According to DFT-r2SCAN, orthorhombic Ca3ZnIn2 (Cmmm, no. 65) has a calculated band-gap energy of 0.00 eV.

According to DFT-HSE06, K2HfSeS2 (Cmcm) has a calculated band-gap energy of 2.38 eV.

At the DFT-HSE06 level, normal spinel Mg2SnO4 (Fd-3m, no. 227) shows a calculated band-gap energy of 3.77 eV.

At the DFT-HSE06 level, tetragonal Ni5Pt4 (I4/mmm, no. 139) shows a calculated band-gap energy of 0.00 eV.

According to DFT-HSE06, monoclinic Ca2AuP (P21/m, no. 11) has a calculated band-gap energy of 0.88 eV.

At the DFT-r2SCAN level, trigonal YMgPt2Ga2 (P-3m1, no. 164) shows a calculated band-gap energy of 0.00 eV.

At the DFT-HSE06 level, trigonal NaTcF6 (P312, no. 149) shows a calculated band-gap energy of 2.06 eV.

According to DFT-HSE06, layered perovskite RbLaNb2O7 (Imma, no. 74) has a calculated band-gap energy of 3.43 eV.

At the DFT-r2SCAN level, tetragonal Sc3MgRh2 (P4/mmm, no. 123) shows a calculated band-gap energy of 0.00 eV.

Experimentally, GaSb (zincblende, F-43m) has a band gap of 0.81 eV (4 K). According to r2SCAN+rVV10, GaSb (R-3m) has a calculated band-gap energy of 0.24 eV.

According to DFT-HSE06, TlAcFe2O6 (Imm2) has a calculated band-gap energy of 1.72 eV.

According to r2SCAN+U, tetragonal CaCuMg6O8 (P4/mmm, no. 123) has a calculated band-gap energy of 0.00 eV.